{"formula": "ordered CaPd2Si0.5Ge0.5As", "sg": "Amm2, #38", "xc": "r²SCAN-L", "energy of formation [eV/atom]": -0.74}
{"formula": "zinc-blende MgTe", "case": "-1% biaxial strain parallel to (111)", "xc": "DD-r²SCANH", "computed smallest direct gap [eV]": 3.950, "observed": "unstrained MgTe (F-43m): band gap 3.5 eV (quoted in the Experimental column of Table 1)"}
{"formula": "Sr2ZrSnO6", "sg": "Pm, #6", "xc": "r²SCAN+rVV10", "computed smallest direct gap [eV]": 3.364}
{"formula": "ZnInGaS4", "sg": "I-4", "xc": "HSE", "highest zone-centre vibration of the computed cell [cm⁻¹]": 350.1}
{"formula": "V2CrFe", "sg": "C2, #5", "xc": "DFT-LDA", "computed band gap [eV]": 0.00}
{"formula": "CaCu2SiS4", "sg": "I-42m, #121", "case": "-0.8% axial strain in the [100] direction", "xc": "DFT-LDA", "computed smallest direct gap [eV]": 1.898}
{"formula": "Al3Sb2As", "sg": "Cm, #8", "xc": "GGA-PBEsol", "volume [Å³/atom]": 27.0}
{"formula": "Co4Si", "sg": "I4/m", "case": "-1.5% uniaxial strain along [001]", "xc": "GGA-PBEsol", "density of states within about 0.2 eV of the Fermi level [states/eV per atom]": 1.314, "spin polarisation near the Fermi level [%]": -43.59, "largest spin moment on one atom [μB]": 1.072, "energy relative to the unstrained cell [meV/atom]": 1.330, "uniaxial stress, positive in tension [GPa]": -2.871}
{"formula": "CuGaAl", "sg": "F-43m", "xc": "MACE-MPA-0 (machine-learned potential)", "bulk modulus [GPa]": 86}
{"formula": "Mg2AuRh", "sg": "Fm-3m, #225", "xc": "HSEsol+SOC", "density of states within about 0.2 eV of the Fermi level [states/eV per atom]": 0.413, "mean Fermi velocity [10⁵ m/s]": 6.454}
{"formula": "PtPb2", "sg": "Fm-3m, #225", "xc": "optB86b-vdW", "volume [Å³/atom]": 25.9}
{"formula": "ZrMoS4", "sg": "Pmmn, #59", "xc": "r²SCAN+rVV10", "lowest optical phonon at the zone centre (negative if imaginary) [cm⁻¹]": 24.86}
{"formula": "MoIr2Cu", "sg": "I4/mmm", "xc": "MACE-MPA-0 (machine-learned potential)", "lowest optical phonon at the zone centre (negative if imaginary) [cm⁻¹]": 105.8}
{"formula": "ordered ZnS0.4Se0.4Te0.2", "sg": "R3m, #160", "case": "+3% biaxial strain parallel to (10-10)", "xc": "MACE-MPA-0 (machine-learned potential)", "volume [Å³/atom]": 24.3}
{"formula": "CsKCaBrI3", "sg": "Imm2, #44", "xc": "TPSS", "volume [Å³/atom]": 47.9}
{"formula": "MoAuZn", "sg": "P4mm", "xc": "PET-OMAD-S (machine-learned potential)", "volume [Å³/atom]": 15.1}